First-principles data

orthorhombic Sr2Pd2Ge (strontium palladium germanide) (space group Fdd2), (110) surface by r²SCAN => surface formation energy 0.9 J m⁻²
tetragonal HoAsO4 (space group I4_1/a) by r2SCAN+rVV10 => V/N 11 Å3/atom
CuPt-ordered InGaAs2 (space group R3m), (01-18) surface by r²SCAN => surface formation energy 0.6 J m⁻²
NaTlNiF6 (space group P-31c) by HSE => calculated band gap 3.9 eV
tetragonal Zn4O3Te (space group I-42m) by an optimally tuned hybrid (PBE-based) => optimally tuned short-range exact-exchange fraction 35.4 %, mean-square spread of the Wannier orbital chosen for optimal tuning 2.64 Å²
orthorhombic Ag2SiTe2Se (space group Cmc2_1), (100) surface by r²SCAN => IP 5.2 eV
orthorhombic intermetallic TaNb2Ga (space group Cmmm) by r2SCAN, with independent particles => extinction coefficient κ of the film at a wavelength of 193 nm 2.92, Re(ñ) of the film at 193 nm 1.37, absorber thickness for OD = 3 at λ = 193 nm 37 nm
tetragonal Be2SeS (space group P-4m2) by r²SCAN => V/N 16 Å3/atom
orthorhombic Ta3S2 (tantalum sulfide) (space group Aem2) by r²SCAN => net magnetic moment μ 0.0 μ_B/atom
orthorhombic NaGaO2 (sodium gallium oxide) (space group Pna2_1) by r2SCAN+rVV10 => V/N 13 Å3/atom [expt.: volume 13.12 Å³/atom (diffraction)]
tetragonal intermetallic Ti4AgIn (space group P4/mmm), (102) surface by r²SCAN => work function φ 4.1 eV
cubic intermetallic MgPt7 (space group Fm-3m) by the bands' velocities (r2SCAN, with PBEsol's spin-orbit correction) => plasma energy ħω_p calculated with r2SCAN, including any SOC shift 5.68 eV